Relaxed structures from a DFT study of S on O's site in PbZrO3 (Pbam)

They can include metastable forms and reference structures, such as a clean host or a free molecule. Learned potentials proposed many of the starting structures, and made any amorphous part.

A periodic cell (O47Pb16SZr16, charge +4), relaxed in r2SCAN with forces of up to 0.18 eV/Å left:
80
Lattice="-5.9157 0 8.2202 5.9157 0 8.2202 0 11.8259 0" pbc="T T T"
O 0.158 2.849 1.694
Zr 1.407 4.425 2.036
Zr -1.444 7.387 2.011
Zr -1.46 1.536 2.083
O -0.017 5.928 2.213
O -0.049 9.005 2.237
O 0.156 0.049 2.333
Zr 1.549 10.359 2.25
Pb -1.475 10.263 3.768
Pb 1.555 7.188 4.03
O -1.255 1.794 4.113
O 1.616 4.159 4.074
O -1.763 7.796 4.092
Pb 1.165 1.504 4.23
O 1.896 10.163 4.169
Pb -1.765 4.369 4.278
O 2.825 6.047 5.785
O 0.104 0.056 5.85
O -0.087 5.847 5.885
O -3.049 6.026 5.856
Zr -4.259 10.471 5.957
Zr -1.427 7.388 6.138
Zr -1.491 1.481 6.193
Zr 1.433 4.452 6.155
Zr 4.354 7.277 6.167
Zr 1.349 10.325 6.169
O 3.148 11.73 6.198
O 0.234 2.818 6.277
O 3.176 3.119 6.308
O -2.696 3.162 6.267
O -0.007 8.868 6.343
O -2.866 11.817 6.399
O 3.088 9.017 6.542
O -2.998 8.925 6.629
O 4.673 1.057 8.225
O -1.118 1.411 8.219
Pb -4.735 1.475 8.206
Pb 1.23 1.627 8.247
Pb -1.662 4.357 8.234
Pb 4.202 4.382 8.228
O -4.056 4.702 8.226
O 1.723 4.728 8.213
O 4.08 6.873 8.224
O -1.65 6.997 8.217
Pb 3.764 10.71 8.233
O 1.533 10.759 8.212
Pb -3.968 7.23 8.271
Pb 1.721 7.392 8.325
Pb -1.586 10.209 8.262
O -2.983 8.913 9.813
O 3.031 8.999 9.805
O -0.005 8.876 10.008
O -2.903 11.759 10.009
O 3.142 3.095 10.115
Zr -1.543 1.431 10.228
O 0.215 2.828 10.178
O -2.718 3.146 10.163
O 3.157 11.703 10.24
Zr 1.441 4.472 10.293
Zr -1.412 7.381 10.342
Zr 1.342 10.344 10.285
O 0.089 0.07 10.528
O -0.096 5.843 10.465
O -3.074 6.07 10.582
O 2.797 6.125 10.569
Pb 1.139 1.59 12.175
Pb -1.785 4.309 12.193
O -1.278 1.764 12.317
O 1.813 10.095 12.268
O 1.595 4.17 12.359
Pb 1.727 7.24 12.372
O -1.609 7.851 12.364
Pb -1.595 10.286 12.674
O 0.164 0.042 14.146
O -0.042 5.917 14.303
Zr -1.454 1.524 14.367
Zr 1.402 4.46 14.408
O -0.025 9.043 14.564
O 0.183 2.837 14.722
S -0.014 9.333 16.193

A periodic cell (O47Pb16SZr16, charge -2), relaxed in r2SCAN with forces of up to 0.12 eV/Å left:
80
Lattice="-5.9157 0 8.2202 5.9157 0 8.2202 0 11.8259 0" pbc="T T T"
O 0.044 3.029 1.79
O -0.2 9.043 1.853
Zr -1.406 7.382 2.05
Zr 1.438 4.481 2.057
O 0.111 6.018 2.24
O 0.277 0.305 2.277
Zr 1.354 10.383 2.397
Pb 1.812 7.376 4.036
Pb -1.764 10.385 4.01
O -1.201 1.863 4.117
O 1.609 4.071 4.128
Pb -1.77 4.458 4.068
O -1.57 7.628 4.104
Pb 1.209 1.546 4.201
O 1.704 9.968 4.299
O 2.996 5.865 5.816
O -2.85 11.8 5.794
O -2.842 5.788 5.873
O 0.228 0.198 6.066
O 0.034 5.938 6.104
O -3.217 8.606 6.133
Zr -1.52 1.444 6.151
Zr 4.426 1.472 6.181
Zr 1.426 4.454 6.193
Zr -1.411 7.379 6.158
O 3.1 11.731 6.184
Zr 1.503 10.358 6.292
O -2.801 3.021 6.428
O 3.093 3.013 6.389
O 0.105 2.925 6.457
O -0.148 8.992 6.492
O 2.832 8.757 6.598
Pb -1.782 4.359 8.142
Pb 4.672 10.314 8.074
S -4.353 10.683 8.141
O -1.249 1.154 8.248
O 4.782 1.189 8.216
Pb 1.18 1.438 8.159
O -4.164 4.734 8.223
O 1.778 4.724 8.239
O 4.218 6.984 8.234
O -1.849 7.177 8.218
Pb -4.235 7.724 8.206
Pb -4.655 1.657 8.338
Pb 4.153 4.377 8.31
Pb 1.71 7.454 8.263
Pb -1.225 10.281 8.268
O 1.244 10.71 8.329
O -0.182 8.93 9.842
O -2.863 3.001 10.04
O 2.746 8.651 10.049
O 0.123 2.852 10.117
O 3.097 3.025 10.079
O -3.23 8.666 10.243
Zr -1.56 1.425 10.303
Zr 4.419 1.472 10.279
Zr 1.395 4.428 10.27
Zr -1.451 7.393 10.269
O 0.028 5.951 10.416
Zr 1.509 10.302 10.394
O 3.087 11.766 10.37
O 3.066 5.804 10.552
O -2.871 11.731 10.622
O 0.061 0.024 10.661
O -2.893 5.844 10.681
O 0.741 9.571 12.177
Pb 1.111 1.575 12.288
O -1.338 1.851 12.344
O 1.664 4.159 12.33
Pb 1.782 7.27 12.35
Pb -1.79 4.453 12.374
O -1.663 7.724 12.35
Pb -1.487 10.382 12.352
Zr 1.548 10.3 13.894
O 0.06 11.818 13.867
O 0.048 5.948 14.187
Zr 1.431 4.464 14.4
Zr -1.431 7.38 14.405
O 0.181 2.845 14.547
O -0.186 8.971 14.631

A periodic cell (O47Pb16SZr16, charge -1, atomic moments summing to 0.6 μB), relaxed in r2SCAN with forces of up to 0.10 eV/Å left:
80
Lattice="-5.9157 0 8.2202 5.9157 0 8.2202 0 11.8259 0" pbc="T T T"
O 0.109 2.924 1.843
O -0.215 9.052 1.922
Zr 1.436 4.471 2.07
Zr -1.405 7.371 2.05
O 0.091 5.993 2.251
Zr 1.44 10.355 2.389
O 0.106 0.113 2.472
O -1.271 1.875 4.121
O 1.637 4.095 4.132
Pb -1.78 4.436 4.082
Pb 1.806 7.347 4.054
O -1.586 7.678 4.114
Pb -1.545 10.246 4.095
Pb 1.166 1.513 4.17
O 1.669 9.88 4.292
O -2.875 5.823 5.83
O 3.008 5.877 5.835
O -2.891 11.817 5.761
O 0.151 0.13 5.955
Zr -1.535 1.451 6.146
O 0.041 5.931 6.08
O 3.073 11.744 6.14
Zr 4.42 1.461 6.174
Zr 1.434 4.448 6.183
Zr -1.408 7.356 6.169
O -3.187 8.646 6.193
Zr 1.521 10.363 6.258
O -2.811 3.039 6.435
O 3.11 3.029 6.42
O 0.121 2.897 6.455
O -0.175 9.002 6.45
O 2.825 8.752 6.59
Pb 4.686 10.304 8.132
O -1.267 1.134 8.234
O 4.773 1.158 8.23
Pb 1.152 1.505 8.183
Pb -1.781 4.344 8.202
O -4.18 4.745 8.227
O 1.795 4.745 8.234
O 4.218 7.01 8.239
O -1.842 7.152 8.217
Pb -4.206 7.664 8.208
Pb -1.256 10.26 8.225
S -4.424 10.754 8.168
Pb -4.641 1.738 8.253
Pb 4.154 4.355 8.258
Pb 1.745 7.431 8.25
O 1.185 10.709 8.283
O -0.217 8.975 9.881
O -2.836 3.031 10.012
O 0.122 2.863 10.052
O 3.104 3.031 10.059
O 2.755 8.69 10.055
O -3.223 8.65 10.199
Zr -1.566 1.434 10.303
Zr 4.406 1.45 10.284
Zr 1.409 4.433 10.268
Zr -1.438 7.386 10.272
Zr 1.508 10.338 10.278
O 0.043 5.956 10.413
O 3.036 11.749 10.458
O 0.042 0.049 10.635
O 3.034 5.845 10.595
O -2.915 11.77 10.649
O -2.887 5.838 10.66
O 0.929 9.715 12.156
Pb 1.124 1.549 12.28
O -1.341 1.88 12.338
O 1.644 4.139 12.327
Pb 1.778 7.276 12.328
O -1.637 7.732 12.343
Pb -1.381 10.366 12.35
Pb -1.775 4.458 12.375
O 0.05 0.014 13.857
Zr 1.58 10.319 13.961
O 0.052 5.968 14.196
Zr 1.428 4.482 14.394
Zr -1.423 7.401 14.402
O 0.165 2.861 14.584
O -0.189 9.019 14.587

A periodic cell (O47Pb16SZr16, charge +1, atomic moments summing to 0.8 μB), relaxed in r2SCAN with forces of up to 0.13 eV/Å left:
80
Lattice="-5.9157 0 8.2202 5.9157 0 8.2202 0 11.8259 0" pbc="T T T"
O -0.087 8.996 1.703
O 0.18 2.842 1.855
Zr -1.397 7.418 2.04
Zr 1.448 4.519 2.092
O -0.019 5.903 2.255
Zr 1.528 10.3 2.339
O -0.03 11.794 2.592
Pb -1.75 4.427 3.936
Pb 1.162 1.491 4.14
O -1.332 1.911 4.124
O 1.635 4.125 4.119
O -1.637 7.704 4.093
Pb 1.813 7.281 4.2
O 1.352 9.827 4.245
Pb -1.281 10.416 4.22
O -2.898 11.749 5.664
O -2.911 5.859 5.848
O 0.001 11.817 5.773
O 2.964 5.924 5.868
O 0.06 5.947 6.027
O 2.954 11.821 6.003
Zr -1.56 1.433 6.143
Zr 4.386 1.438 6.155
Zr 1.401 4.417 6.174
Zr -1.405 7.364 6.156
Zr 1.539 10.346 6.234
O 3.163 3.109 6.314
O 0.118 2.831 6.416
O -3.125 8.757 6.382
O -0.171 8.984 6.446
O 2.84 8.764 6.497
O -2.901 2.948 6.556
O -1.233 1.075 8.22
O 4.683 1.242 8.22
Pb 1.146 1.515 8.215
Pb -4.669 1.995 8.218
Pb -1.784 4.371 8.216
Pb 4.163 4.374 8.216
O -4.22 4.744 8.219
O 1.78 4.681 8.219
O 4.204 6.999 8.22
O -1.765 7.087 8.219
Pb 1.783 7.373 8.223
Pb -4.156 7.514 8.222
Pb -1.281 10.199 8.221
Pb 4.689 10.301 8.222
O 1.158 10.755 8.219
S -4.418 11.215 8.218
O -2.896 2.955 9.887
O 2.847 8.773 9.936
O 0.126 2.822 10.025
O -0.163 8.977 9.986
O 3.171 3.117 10.126
O -3.12 8.762 10.057
Zr 1.538 10.345 10.205
Zr -1.56 1.433 10.294
Zr 4.385 1.438 10.283
Zr 1.401 4.416 10.262
Zr -1.404 7.364 10.285
O 2.947 0.002 10.435
O 0.052 5.937 10.413
O -2.917 5.867 10.59
O 2.956 5.931 10.569
O -0.004 11.812 10.667
O -2.903 11.757 10.778
Pb 1.811 7.278 12.248
O 1.351 9.825 12.193
Pb -1.284 10.421 12.225
Pb 1.161 1.489 12.292
O -1.33 1.911 12.315
O 1.636 4.123 12.318
O -1.633 7.704 12.347
Pb -1.751 4.43 12.494
O -0.029 11.793 13.846
Zr 1.527 10.298 14.098
O -0.013 5.905 14.182
Zr 1.448 4.516 14.345
Zr -1.396 7.417 14.4
O 0.176 2.844 14.586
O -0.089 8.997 14.737

A periodic cell (O47Pb16SZr16, charge +3, atomic moments summing to 0.8 μB), relaxed in r2SCAN with forces of up to 0.24 eV/Å left:
80
Lattice="-5.9157 0 8.2202 5.9157 0 8.2202 0 11.8259 0" pbc="T T T"
O 0.18 2.841 1.783
Zr -1.441 7.376 2.004
Zr -1.5 1.533 2.088
Zr 1.413 4.422 2.05
O -0.015 5.916 2.198
O -0.031 8.971 2.159
Zr 1.535 10.352 2.22
O 0.092 0.015 2.267
Pb -1.523 10.259 3.737
Pb 1.595 7.213 4.034
O -1.255 1.829 4.121
O 1.644 4.155 4.082
O -1.729 7.775 4.091
O 1.843 10.154 4.135
Pb 1.162 1.508 4.221
Pb -1.754 4.359 4.255
O 0.053 0.032 5.812
O 2.818 6.055 5.783
O -0.077 5.839 5.868
O -3.049 6.044 5.886
Zr -4.273 10.461 5.99
O 3.029 0.017 6.086
Zr 4.42 1.52 6.148
Zr -1.393 7.393 6.133
Zr -1.492 1.472 6.188
Zr 1.437 4.456 6.16
Zr 4.362 7.276 6.182
Zr 1.364 10.354 6.181
O 0.269 2.791 6.28
O -2.669 3.177 6.267
O 3.199 3.174 6.293
O 0.033 8.854 6.346
O -2.905 0.025 6.391
O 3.113 9.047 6.437
O -2.948 8.935 6.614
O 4.633 1.301 8.226
O -1.114 1.426 8.222
Pb -4.772 1.526 8.206
Pb -1.657 4.304 8.237
Pb 4.206 4.352 8.23
O -4.065 4.624 8.225
O 1.722 4.727 8.216
O 4.028 6.881 8.226
O -1.577 7.012 8.217
O 1.454 10.744 8.216
Pb 3.843 10.702 8.243
Pb 1.242 1.613 8.262
Pb -3.897 7.185 8.266
Pb -1.57 10.19 8.267
Pb 1.691 7.411 8.365
O -2.973 8.906 9.807
O 3 8.979 9.916
O -0.008 8.889 10.027
O -2.941 11.777 9.989
O 3.15 3.138 10.133
Zr -1.552 1.417 10.237
O 0.228 2.819 10.186
O -2.703 3.147 10.163
Zr 1.443 4.476 10.294
Zr 1.356 10.372 10.284
Zr -1.391 7.384 10.353
O 3.05 11.804 10.378
O -0.067 5.862 10.481
O 0.055 0.068 10.552
O -3.06 6.064 10.556
O 2.805 6.112 10.576
Pb 1.131 1.604 12.192
Pb -1.779 4.298 12.221
O -1.289 1.782 12.313
O 1.781 10.101 12.3
O 1.628 4.173 12.357
Pb 1.756 7.273 12.369
O -1.62 7.809 12.362
Pb -1.634 10.262 12.724
O 0.09 11.815 14.237
O -0.059 5.888 14.316
Zr 1.408 4.46 14.397
O 0.058 8.934 14.487
O 0.215 2.82 14.621
S 0.119 9.163 16.157

A periodic cell (O47Pb16SZr16, charge +6), relaxed in r2SCAN with forces of up to 0.18 eV/Å left:
80
Lattice="-5.9157 0 8.2202 5.9157 0 8.2202 0 11.8259 0" pbc="T T T"
O 0.08 2.905 1.645
O -0.071 8.987 1.631
O 0.198 0.036 1.791
Zr -1.376 7.374 2.105
Zr 1.426 4.503 2.161
O 0.053 5.944 2.346
Zr 1.602 10.117 2.25
O -1.346 1.749 4.121
O 1.718 4.039 4.128
Pb -1.695 4.591 4.104
O -1.639 7.778 4.119
O 1.394 9.977 4.143
Pb 1.286 1.541 4.397
Pb 1.68 7.343 4.415
Pb -1.337 10.278 4.411
O -2.864 5.818 5.829
O 0.017 11.801 5.797
O 3.003 5.879 5.862
O 0.084 5.976 5.938
O 2.881 0.113 6.016
O -2.841 11.614 6.112
Zr -1.518 1.382 6.209
Zr 1.432 4.425 6.215
Zr -1.443 7.385 6.199
Zr 1.529 10.394 6.224
O 0.223 2.749 6.289
O -0.223 9.054 6.254
O 2.77 8.724 6.354
O -2.959 2.85 6.541
O 3.151 3.054 6.467
O -3.143 8.751 6.532
O 4.815 0.88 8.215
O -1.132 1.065 8.218
Pb -4.351 2.307 8.165
Pb 4.242 4.392 8.156
O -4.195 4.622 8.212
O 1.712 4.796 8.224
O -1.645 7.018 8.222
O 4.164 7.248 8.229
Pb -4.243 7.419 8.162
Pb 4.265 9.779 8.2
Pb -1.303 10.279 8.234
O 1.201 10.631 8.232
Pb 1.262 1.53 8.253
Pb 1.689 7.31 8.272
Pb -1.699 4.559 8.38
S -5.678 0.14 8.454
O -2.987 2.807 9.846
O 3.085 3.047 9.928
O -3.126 8.633 9.938
O 0.102 2.851 10.067
O 2.78 8.718 10.085
Zr -1.527 1.372 10.234
O -0.223 9.064 10.191
Zr 1.567 10.405 10.24
Zr 1.42 4.415 10.271
Zr -1.404 7.361 10.29
O -2.832 11.554 10.289
O 2.987 0.054 10.382
Zr 4.323 1.605 10.401
O 0.15 6.016 10.422
O -2.747 5.646 10.47
O 3.045 5.877 10.634
O 0.053 0.011 10.678
Pb 1.761 7.388 12.131
Pb -1.244 10.29 12.096
Pb 1.218 1.474 12.263
O -1.383 1.817 12.294
O 1.667 4.027 12.317
O -1.649 7.715 12.323
O 1.431 9.981 12.319
Pb -1.729 4.479 12.41
O 0.097 0.071 14.16
O 0.013 5.927 14.18
Zr 1.462 10.304 14.225
Zr -1.503 1.464 14.255
Zr 1.441 4.54 14.272
Zr -1.401 7.373 14.334
O 0.091 2.93 14.774
O -0.096 8.965 14.793

A periodic cell (O47Pb16SZr16, charge +5, atomic moments summing to 0.8 μB), relaxed in r2SCAN with forces of up to 0.22 eV/Å left:
80
Lattice="-5.9157 0 8.2202 5.9157 0 8.2202 0 11.8259 0" pbc="T T T"
S 0.043 11.801 0.227
O -0.061 8.963 1.605
O 0.108 2.872 1.703
O 0.083 11.787 1.797
Zr 1.42 4.457 2.134
Zr -1.369 7.351 2.12
Zr 1.588 10.13 2.246
O 0.071 5.946 2.297
O -1.31 1.72 4.117
O 1.715 4.049 4.135
O -1.607 7.798 4.118
O 1.349 9.979 4.137
Pb -1.728 4.55 4.186
Pb 1.284 1.546 4.386
Pb 1.699 7.306 4.376
Pb -1.344 10.297 4.432
O -2.902 5.892 5.792
O 3.017 5.868 5.832
O 0.014 11.808 5.812
O 2.877 0.107 6.002
O 0.092 5.984 5.957
O -2.887 11.678 6.116
Zr -1.525 1.418 6.203
Zr 1.447 4.43 6.21
Zr -1.441 7.386 6.2
Zr 1.529 10.393 6.216
O 0.251 2.747 6.281
O 2.756 8.71 6.327
O -0.243 9.077 6.282
O -2.811 3.011 6.386
O 3.149 3.051 6.494
O -3.137 8.774 6.537
Pb 4.262 4.381 8.149
O 4.759 0.933 8.222
O -1.152 1.131 8.22
Pb 1.275 1.52 8.248
Pb -4.222 2.118 8.153
O -4.15 4.601 8.211
O 1.741 4.819 8.222
O -1.649 7.024 8.22
O 4.151 7.22 8.226
Pb -4.245 7.412 8.173
Pb 4.211 9.7 8.193
Pb -1.299 10.289 8.239
O 1.209 10.636 8.231
Pb 1.679 7.303 8.283
Pb -1.709 4.542 8.386
O 3.1 3.068 9.919
O -3.106 8.673 9.937
O -2.86 2.946 10.001
O 0.17 2.814 10.1
O 2.787 8.727 10.092
Zr -1.543 1.394 10.242
O -0.225 9.072 10.164
Zr 1.566 10.402 10.249
Zr 1.434 4.427 10.269
Zr -1.405 7.361 10.287
O -2.898 11.622 10.292
O 2.96 0.075 10.387
Zr 4.332 1.621 10.403
O 0.141 6.007 10.41
O -2.796 5.737 10.506
O 0.036 0.002 10.673
O 3.041 5.885 10.65
Pb -1.239 10.302 12.104
Pb 1.202 1.507 12.235
Pb 1.772 7.34 12.178
O -1.36 1.798 12.3
O 1.684 4.049 12.306
Pb -1.746 4.455 12.325
O -1.612 7.729 12.325
O 1.405 9.982 12.324
O 0.03 0.013 14.185
O 0.043 5.937 14.221
Zr 1.459 10.31 14.228
Zr -1.497 1.477 14.256
Zr 1.438 4.488 14.302
Zr -1.389 7.347 14.325
O 0.119 2.906 14.691
O -0.099 8.953 14.797

A periodic cell (O47Pb16SZr16), relaxed in r2SCAN with forces of up to 0.11 eV/Å left:
80
Lattice="-5.9157 0 8.2202 5.9157 0 8.2202 0 11.8259 0" pbc="T T T"
O -0.106 3.118 1.673
O -0.156 9.015 1.823
Zr 1.396 4.449 2.085
Zr -1.388 7.386 2.064
O 0.161 6.066 2.199
S 0.237 0.242 2.477
O -1.731 1.964 4.099
O 1.651 4.135 4.114
O -1.606 7.713 4.101
O 1.448 9.867 4.108
Pb -1.771 4.537 4.164
Pb 1.775 7.407 4.184
Pb -1.177 10.303 4.237
Pb 1.533 1.577 4.516
O 0.004 0.017 5.768
O -2.926 5.894 5.812
O 3.022 5.848 5.864
O 0.031 5.968 5.949
O -2.949 11.803 5.928
O 2.927 0.007 6.02
Zr -1.557 1.496 6.125
Zr 4.429 1.468 6.217
Zr 1.403 4.495 6.216
Zr -1.42 7.394 6.183
Zr -4.38 10.33 6.183
Zr 1.546 10.334 6.166
O 0.137 2.841 6.334
O -3.14 8.711 6.319
O -0.2 9.046 6.281
O 3.049 3.043 6.423
O 2.752 8.693 6.387
O -2.856 3.046 6.502
Pb -4.217 7.314 8.133
O -1.213 1.087 8.203
O 4.59 1.16 8.241
Pb 4.184 4.413 8.164
O -4.17 4.823 8.222
O 1.647 4.888 8.221
O -1.716 7.077 8.212
O 4.143 7.104 8.232
Pb -1.236 10.372 8.227
O -4.618 10.554 8.237
O 1.162 10.651 8.221
Pb 1.16 1.538 8.262
Pb -1.814 4.349 8.344
Pb 1.761 7.433 8.265
Pb 4.773 10.319 8.304
Pb -4.715 1.589 8.377
O 2.905 3.115 9.816
O -3.039 2.827 9.921
O -0.006 2.942 10.018
O -3.21 8.415 10.1
O 2.776 8.744 10.083
O -0.274 9.1 10.119
Zr -1.545 1.429 10.311
Zr 4.166 1.66 10.272
Zr 1.379 4.469 10.302
Zr -1.395 7.335 10.28
Zr -4.193 10.125 10.257
Zr 1.53 10.36 10.278
O -2.651 11.481 10.335
O 2.887 0.068 10.432
O -2.721 5.645 10.527
O 0.17 6.079 10.476
O 3.041 5.862 10.627
O 0.085 0.098 10.677
O -1.584 1.784 12.331
O 1.666 4.08 12.329
Pb 1.823 7.408 12.315
O -1.641 7.685 12.337
O 1.331 10.021 12.331
Pb -1.153 10.354 12.277
Pb 1.343 1.343 12.4
Pb -1.792 4.448 12.427
O 0.033 0.042 14.055
O 0.061 5.976 14.276
Zr 1.426 4.422 14.374
Zr -1.406 7.405 14.39
O 0.058 2.927 14.621
O -0.184 9.025 14.632

A periodic cell (O47Pb16SZr16, charge +2), relaxed in r2SCAN with forces of up to 0.18 eV/Å left:
80
Lattice="-5.9157 0 8.2202 5.9157 0 8.2202 0 11.8259 0" pbc="T T T"
O 0.073 2.809 1.896
O -0.293 9.155 1.932
Zr -1.408 7.37 2.044
S 0.769 1.304 2.228
O 0.055 5.936 2.17
O 1.261 10.245 4.041
O -1.657 1.738 4.069
O 1.662 4.059 4.128
Pb -1.803 4.453 4.123
O -1.631 7.771 4.093
Pb 1.797 7.324 4.212
Pb -1.175 10.148 4.18
Pb 1.562 1.559 4.785
O -2.906 5.877 5.777
O 3 5.877 5.778
O 0.075 5.998 5.944
O 0.032 0.057 5.956
Zr -1.537 1.431 6.073
Zr -4.415 10.274 6.141
O 3.057 11.697 6.145
Zr 1.398 4.484 6.198
Zr -1.441 7.36 6.175
O -0.252 9.061 6.21
Zr 1.524 10.323 6.16
O -2.939 11.75 6.188
Zr 4.426 1.438 6.263
O 2.705 8.661 6.295
O 0.097 2.89 6.353
O -2.83 3.047 6.436
O 3.131 3.09 6.415
O -3.155 8.696 6.373
Pb -4.476 1.326 7.773
Pb -4.201 7.306 8.12
O -1.271 1.181 8.231
Pb -1.738 4.247 8.202
Pb 4.147 4.415 8.182
O -4.134 4.817 8.224
O 1.766 4.858 8.217
O -1.761 7.063 8.216
O 4.117 7.103 8.215
Pb 1.728 7.427 8.227
Pb 4.624 10.339 8.182
Pb -1.277 10.373 8.166
O 1.152 10.527 8.204
O 4.686 1.106 8.266
O -4.773 10.664 8.254
Pb 1.069 1.426 8.359
O 3.009 3.071 9.922
O -2.807 3.07 9.986
O 0.084 2.885 10.07
O -3.211 8.591 10.05
O 2.684 8.629 10.108
O -0.318 9.088 10.158
Zr -4.303 10.17 10.22
Zr -1.623 1.421 10.294
Zr 4.122 1.484 10.264
Zr 1.388 4.449 10.281
Zr -4.391 4.503 10.308
Zr -1.419 7.342 10.266
Zr 1.492 10.294 10.261
O 3.013 11.668 10.296
O 0.109 6.028 10.432
O -2.764 11.538 10.363
O 0.107 0.116 10.498
O -2.901 5.858 10.697
O 3.031 5.866 10.657
Pb 1.792 7.346 12.237
Pb -1.216 10.26 12.219
Pb 1.085 1.463 12.287
O -1.417 1.71 12.346
O 1.647 4.097 12.316
O -1.63 7.772 12.326
O 1.305 10.065 12.327
Pb -1.766 4.367 12.44
O 0.126 0.12 14.157
O 0.046 5.965 14.283
Zr 1.426 4.441 14.374
Zr -1.411 7.392 14.368
O 0.087 2.915 14.538
O -0.22 9.04 14.606

A periodic cell (O47Pb16SZr16, charge +4), relaxed in r2SCAN with forces of up to 0.23 eV/Å left:
80
Lattice="-5.9157 0 8.2202 5.9157 0 8.2202 0 11.8259 0" pbc="T T T"
O -0.325 9.15 1.878
O 0.275 2.635 2.071
O -0.031 5.849 2.134
Zr -1.434 7.366 2.052
S 1.196 1.331 2.406
O -1.496 1.653 4.055
O 1.666 3.975 4.118
Pb -1.817 4.456 4.104
O -1.629 7.777 4.092
O 1.211 10.089 4.05
Pb 1.796 7.386 4.189
Pb -1.214 10.136 4.172
Pb 1.47 1.663 4.94
O 3.022 5.829 5.819
O -2.914 5.879 5.786
O 0.097 0.14 5.899
O 2.86 0.079 5.909
O 0.065 6.011 5.926
Zr -1.593 1.42 6.074
Zr 1.493 10.311 6.143
Zr 4.445 1.453 6.242
O 0.124 2.858 6.246
Zr 1.411 4.552 6.185
Zr -1.453 7.366 6.179
O -0.287 9.112 6.24
O -2.974 11.76 6.22
O 2.934 2.898 6.28
O 2.727 8.7 6.324
O -2.873 3.005 6.415
O -3.166 8.688 6.366
Pb -4.528 1.283 7.726
Pb -4.22 7.302 8.097
O -1.276 1.23 8.228
Pb -1.727 4.277 8.163
Pb 4.157 4.55 8.165
O -4.117 4.779 8.23
O 1.773 4.789 8.21
O -1.762 7.044 8.217
O 4.1 7.046 8.214
Pb 1.725 7.467 8.233
Pb -1.278 10.346 8.226
Pb 4.64 10.293 8.194
O 1.161 10.55 8.19
O 4.759 1.107 8.288
O -4.792 10.676 8.269
Pb 1.079 1.396 8.403
O 3.113 3.111 10.009
O -2.641 3.245 10.046
O 0.155 2.815 10.137
O -3.206 8.598 10.05
O 2.706 8.662 10.071
O -0.299 9.071 10.145
Zr -4.329 10.15 10.231
Zr -1.657 1.44 10.285
Zr 4.186 1.514 10.26
Zr 1.39 4.446 10.279
Zr -4.379 4.538 10.3
Zr -1.427 7.343 10.261
Zr 1.513 10.315 10.261
O 2.967 11.763 10.3
O 0.03 5.945 10.442
O -2.797 11.52 10.414
O 0.045 0.083 10.481
O -2.97 5.918 10.735
O 2.987 5.89 10.653
Pb 1.081 1.474 12.195
Pb -1.225 10.281 12.168
O -1.403 1.724 12.334
O 1.629 4.103 12.324
Pb -1.742 4.334 12.308
Pb 1.769 7.336 12.27
O -1.644 7.776 12.33
O 1.302 10.069 12.324
O 0.11 0.116 14.189
O 0.072 5.989 14.324
Zr -1.412 7.386 14.348
Zr 1.412 4.434 14.368
Zr 1.481 10.254 14.358
O 0.027 2.937 14.585
O -0.206 9.013 14.65

A periodic cell (O47Pb16SZr16, charge -2), relaxed in r2SCAN:
80
Lattice="-5.9157 0 8.2202 5.9157 0 8.2202 0 11.8259 0" pbc="T T T"
O -0.073 3.041 1.669
O -0.009 8.858 1.721
Zr 1.416 4.391 2.063
Zr -1.383 7.375 2.075
O 0.076 5.958 2.273
S 0.058 0.046 2.466
O -1.655 2.022 4.111
O 1.594 4.061 4.113
Pb 1.717 7.219 4.147
O -1.665 7.642 4.098
O 1.72 9.913 4.105
Pb -1.616 4.497 4.222
Pb -1.498 10.446 4.264
Pb 1.5 1.506 4.503
O -0.145 11.668 5.748
O 2.954 5.878 5.818
O 0.156 6.086 5.777
O -2.938 11.817 5.823
O -2.897 5.835 5.911
Zr -1.416 1.593 6.144
Zr 1.527 10.258 6.11
O 2.79 0.132 6.164
Zr 4.458 1.455 6.199
O -0.62 3.586 6.224
Zr 1.328 4.387 6.2
Zr -1.362 7.379 6.185
Zr -4.379 10.315 6.188
O -0.091 8.955 6.338
O 3.099 3.11 6.417
O -3.05 8.744 6.375
O 2.848 8.757 6.503
O -3.098 2.835 6.627
Pb 1.401 1.445 7.921
Pb 4.274 4.399 8.118
Pb -4.221 7.36 8.113
O -1.191 1.146 8.188
Pb -1.767 4.34 8.249
O -4.234 4.826 8.246
O 1.479 4.776 8.191
O -1.589 6.978 8.209
O 4.202 7.042 8.22
Pb -1.225 10.435 8.177
O -4.532 10.579 8.22
O 1.164 10.719 8.222
O 4.506 1.196 8.252
Pb -4.598 1.587 8.321
Pb 1.838 7.381 8.34
Pb 4.799 10.277 8.379
O -3.048 2.795 9.93
O 3.017 3.276 9.914
O -3.106 8.478 9.926
O 2.936 8.93 9.967
O -0.062 2.991 10.14
O -0.212 9.078 10.13
Zr 4.16 1.691 10.23
Zr -1.469 1.463 10.306
Zr 1.353 4.448 10.299
Zr -1.39 7.334 10.281
Zr -4.134 10.13 10.273
Zr 1.53 10.397 10.264
O -2.597 11.469 10.261
O 2.817 6.106 10.45
O 0.067 6 10.588
O 2.874 0.099 10.689
O -2.851 5.756 10.667
O 0.074 0.066 10.759
Pb -1.152 10.342 12.213
O 1.67 4.138 12.349
Pb 1.805 7.298 12.338
O -1.602 7.745 12.337
O 1.366 9.96 12.33
Pb 1.475 1.325 12.432
O -1.611 1.745 12.36
Pb -1.781 4.448 12.451
O 0.037 0.024 14.103
O 0.003 5.91 14.248
Zr 1.438 4.393 14.388
Zr -1.424 7.412 14.37
O 0.003 2.943 14.702
O -0.092 8.944 14.668
